Simulation summary

r2SCAN+rVV10 predicts that monoclinic ScGa2AlO6(0 0 1) (C2/c, No. 15) (7.7 Å slab) has a conduction band minimum below the vacuum level of 3.7 eV.
DFT-r2SCAN predicts that hexagonal La2Cu3Si (P63/mmc, No. 194) has a lattice parameter a of 5.569 Å and a cell parameter along the c axis of 8.234 Å.
HSE03 predicts that tetragonal MgY2S3(0 0 1) (I4/mmm, No. 139) (8.2 Å slab) has a work function φ of 2.0 eV.
DFT (LDA) gives monoclinic ScVO4 (C2/c, No. 15) a computed largest energy gap near the Fermi level of 2.452 eV and a computed HOMO-LUMO gap of 2.452 eV. Experiment gives ScVO4 (I41/amd) an optical gap of 3.49 eV (77 K, lowest band of the luminescence excitation spectrum).
WC predicts that tetragonal Sr2Sb(1 0 0) (I4/mmm, No. 139) (12.4 Å slab) has a work function φ of 1.7 eV.
HSE12 gives the (001) surface of CrSbS3 (Pnma) (6.3 Å film) a valence band maximum below the vacuum level of 5.9 eV.
WC gives H_i^{×} in hexagonal Mg14YSn (P-6m2, No. 187) (32 atoms/cell) a density of states within about 0.4 eV of the Fermi energy of 0.490 states/eV per atom.
DFT-r2SCAN gives orthorhombic LaGaSe2 (Pmc21, No. 26) a mean atomic volume of 25 A^3/atom.
DFT-r2SCAN predicts that orthorhombic ZrSnS4(1 1 0) (Imma, No. 74) (7.7 Å slab) has a conduction band minimum below the vacuum level of 5.2 eV.
vdW-DF-cx gives cubic RhAsTe(0 0 1) (P213, No. 198) (9.2 Å slab) a work function φ of 4.7 eV.
HSE12s gives orthorhombic TiIr5 (Cmmm, No. 65) a density of states within about 0.4 eV of the Fermi energy of 0.596 states/eV per atom.
DFT-HSE06 predicts that monoclinic Na3VBr6(1 0 0) (C2, No. 5) (10.1 Å slab) has a largest local spin magnetic moment μ_spin of 1.942 μ_B.
DFT-HSE06 gives Li2RaGeSe4 (I-42m) a lattice parameter a of 7.032 Å, a cell parameter along the c axis of 8.655 Å, a density ρ of 4.877 g/cc, a mean NN distance of 2.561 Å and a mean interatomic distance between selenium and its 3 nearest neighbouring atoms of 2.565 Å.
r2SCAN+SOC predicts that the (10-10) surface of CaPt2In (P63/mmc) (11.8 Å film) has a density of states within about 0.2 eV of the Fermi energy of 0.399 states/eV per atom.
MS-B86bl gives the (101) surface of Ca9In4 (I4/m) (14.7 Å film) a computed E_g of 0.0 eV.
DFT (LDA) predicts that Bi_Pb (next to 5 S and 1 Se) in orthorhombic Pb4S3Se (Fmm2, No. 42) (site fraction 1/16) has a computed HOMO-LUMO gap of 0.000 eV.